First-principles data

Calculations on AgSbO₂ in P4mm with PBE+D3(BJ) yield a reciprocal of the direction-averaged inverse hole effective mass of 0.652 m0.

With WC, we obtain for a freestanding sheet of GeSe a reciprocal of the direction-averaged inverse hole effective mass of 0.112 m0.

With GGA-PBEsol, we obtain for Mn₂GaAlSn₂ in P4mm an enthalpy of formation of -0.08 eV atom⁻¹.

Calculations on AuSn₈Sb in C222 with LAK yield a density of electronic states g(E) within roughly 0.2 eV on either side of the Fermi level of 0.457 states/eV per atom.

With DFT-LDA, we obtain for Nb2CoAlS2 in Pm a density of electronic states g(E) within roughly 0.2 eV on either side of the Fermi level of 0.390 states/eV per atom.

With MACE-MPA-0 (machine-learned potential), we obtain for tetragonal perovskite BaTiO₃ (under uniaxial strain of +1% in the [001] direction, other dimensions fixed) (remark: without LO-TO splitting) an ω_max(Γ) of 570 cm⁻¹. Experimentally, unstrained BaTiO3 (P4mm) has a highest zone-centre phonon of 515 cm⁻¹ (single crystal, Raman).

With GGA-PBEsol, we obtain for Ti3Co3Ge2Si in P-62m a spin polarisation of the electronic states near the Fermi level of 3.08 % and a highest spin magnetic moment among all atomic sites of 0.080 μ_B.

Calculations on a freestanding sheet of MgSnS₂ (uniaxial strain of +4% parallel to the shortest primitive vector) with GLLB-SC (remark: doubtful) yield a reciprocal of the direction-averaged inverse hole effective mass of 1.531 m0.